Benchmark for PrMnO3 (Pnma)

### Volume
| source | value | notes |
|---|---|---|
| r²SCAN | 11.9 Å³/atom | calculated |
| r2SCAN+U | 12.21 Å³/atom | calculated |
| expt. | 12.01 Å³/atom | diffraction |
| expt. | 12.15 Å³/atom | diffraction |